Q: What does r²SCAN+D4 give for the (11-20) surface of Cd2PCl [R3m] (8.6 Å film)?
A: The electron affinity is 4.21 eV.

Task: estimate the DFT (PBEsol) result for a trigonal VSiC₂(11-20) slab [P3m1, no. 156] (7.8 Å slab).
Answer: electronic density of states near the Fermi level (within about 0.2 eV) 0.356 states/eV per atom

Q: What does DFT (PBE) give for the (11-20) surface of Mg2CdZnO4 [R3m] (4.7 Å film)?
A: The mean nearest-neighbour (NN) spacing is 1.958 Å, the slab thickness between the outermost nuclei is 3.759 Å and the smallest interatomic separation is 1.808 Å.

Task: estimate the SevenNet-0 (machine-learned potential) result for the point defect P_Ga⁰ (site 2 of 5) in trigonal Ga₅AlP₆ [P3m1, no. 156] (relative to the pure elements, supercell of 36 atoms).
Answer: defect formation enthalpy ΔH_f 1.26 eV

Q: What does MS2 give for a rhombohedral ordered Mg₀.₅Zn₀.₅Te(11-20) slab [R3m, no. 160] (8.8 Å slab)?
A: The electron affinity is 3.26 eV.

Q: What does DFT (PBE) give for cubic ordered Ba₀.₂₅Sr₀.₇₅SnO₃ [Im-3m, no. 229] (remark: doubtful: the cell and its end members may not have kept one structure)?
A: The excess enthalpy over a mechanical mixture of Pm-3m BaSnO₃ and Pm-3m SrSnO₃ is 1.667 meV atom⁻¹.

Task: estimate the PBE+D3(BJ) result for a sheet of tetragonal MgSn₃O₄ [I4mm, no. 107] (2-layer slab).
Answer: calculated band-gap energy 1.62 eV

Q: What does DFT (PBEsol) give for the point defect Asᵢ⁰ in orthorhombic ordered Ga₀.₅Al₀.₅P₀.₅As₀.₅ [Pmm2, no. 25] (relative to the pure elements, supercell of 32 atoms)?
A: The defect formation enthalpy ΔH_f is 3.40 eV.

Task: estimate the MACE-MPA-0 (machine-learned potential) result for a sheet of rhombohedral TiGaCl₆ [R3, no. 146] (1-layer-thick film) (remark: doubtful: it includes the strain energy of another functional's geometry).
Answer: formation energy from the elements -1.45 eV per atom

Task: estimate the PW91 result for the (100) surface of HfWTe8 [P422] (13.0 Å film).
Answer: work function 4.76 eV

Task: estimate the DFT (PBEsol) result for monoclinic ZnGeN₂ [P2₁/c, no. 14].
Answer: smallest interatomic separation 1.863 Å

Task: estimate the PET-OMat-S (machine-learned potential) result for Hf2ZrS2Se2Te2 [C2] (remark: doubtful: it includes the strain energy of another functional's geometry).
Answer: excess enthalpy over a mechanical mixture of C2 Hf₃S₂Se₂Te₂ and C2 Zr₃S₂Se₂Te₂ -0.345 meV atom⁻¹

Q: What does DFT (LDA) give for B2 CoAl [Pm-3m, no. 221] (remark: doubtful)?
A: The electronic density of states near the Fermi level (within about 0.4 eV) is 0.441 states/eV per atom.

Task: estimate the PBE+D3(BJ) result for monoclinic TaMoS₄ [Cm, no. 8].
Answer: mean interlayer distance 5.874 Å

Task: estimate the r²SCAN+rVV10 result for a (100) film of TiSi (~7 Å thick, outermost Ti replaced by Hf).
Answer: electronic density of states near the Fermi level (within about 0.2 eV) 0.451 states/eV per atom

Q: What does MACE-MPA-0 (machine-learned potential) give for a neutral O vacancy (site 2 of 2) in Ba2ZrSnO6 [I4/m] (30-atom cell, from the pure elements)?
A: The defect formation enthalpy ΔH_f is 4.54 eV.

Q: What does DFT (r2SCAN) give for hexagonal SiO₂ [P6₂22, no. 180] (remark: doubtful: it includes the strain energy of another functional's geometry)?
A: The formation energy from the elements is -3.05 eV per atom.
Measurements on SiO2 (phase not stated) find a formation enthalpy of -910.7 kJ/mol (298 K).

Task: estimate the DFT (PBEsol) result for orthorhombic AlAs [Cmc2₁, no. 36].
Answer: volume 22.9 A^3/atom
Experiment gives AlAs (F-43m) a volume of 22.67 Å³/atom (diffraction).

Q: What does DFT (PBE) give for Ga4AsP3 [P-43m]?
A: The unit cell dimension a is 5.565 Å.

Q: What does DFT (PBE) give for Pd4Te5S3 [R3] (remark: doubtful: the cell and its end members may not have kept one structure)?
A: The excess enthalpy over a mechanical mixture of Pa-3 PdTe₂ and Pa-3 PdS₂ is 46.01 meV atom⁻¹.

Task: estimate the PBE+D3 result for a monoclinic ordered Cd₀.₂₅Hg₀.₂₅Zn₀.₅S(010) slab [Cm, no. 8] (7.9 Å slab).
Answer: valence band maximum below the vacuum level 5.99 eV

Task: estimate the DFT (r2SCAN) result for the (100) surface of FeAs2 [Pnnm] (10.5 Å film).
Answer: surface formation energy 2.28 J m⁻²

Q: What does DFT (r2SCAN) give for the point defect V_Na⁰ in monoclinic NaCrO₂ [C2/m, no. 12] (calculated in a cell of 32 atoms) (remark: doubtful)?
A: The M_tot per cell is 0.056 μB and the maximum site-projected spin moment is 2.726 μB.

Q: What does PBEsol+D3(BJ) give for a (010) film of CaF₂ (with a thickness of about 7 Å)?
A: The valence band maximum below the vacuum level is 7.86 eV.